Calculated properties

[HSE06+D3(BJ)] Zn3InAlO6 (R3m), -1% axial strain in the [0001] direction: calculated direct gap E_g,dir = 3.145 eV
[GFN1-xTB (tight binding)] GaAl3As4 (P-4m2) (remark: without LO-TO splitting): highest-frequency Γ mode without LO–TO splitting = 364 cm-1
[HSE06@PBE] defect chalcopyrite cadmium gallium selenide (I-4): calculated VBM–CBM gap = 2.26 eV; vs lab value: band gap = 2.43 eV
[MACE-MPA-0 (machine-learned potential)] ZnCdO2 (P4/mmm): average volume per atom = 12.1 Å³/atom
[PET-MAD-S 1.6 (machine-learned potential)] InBNAs (R3m): VRH shear modulus G = 57.65 GPa, Hill-averaged Young's modulus = 148.8 GPa, elastic constant C11 = 221.5 GPa, elastic constant C12 = 62.39 GPa, elastic constant C13 = 53.99 GPa, elastic constant C33 = 285.3 GPa
[GGA-PBE] BeNiO2 (P3m1): DOS near E_F (about ±0.2 eV) = 0.208 states/eV per atom, ⟨v_F⟩ = 1.187 10⁵ m/s, largest atomic spin magnetic moment = 1.477 μB
[PET-OMat-S (machine-learned potential)] lead iodide (PbI2), two-dimensional crystal: softest optical mode frequency at q = 0 (negative if unstable) = 53.47 cm-1
[r²SCAN] CsHgSb (P6_3/mmc) (remark: without LO-TO splitting): highest-frequency Γ mode without LO–TO splitting = 117 cm-1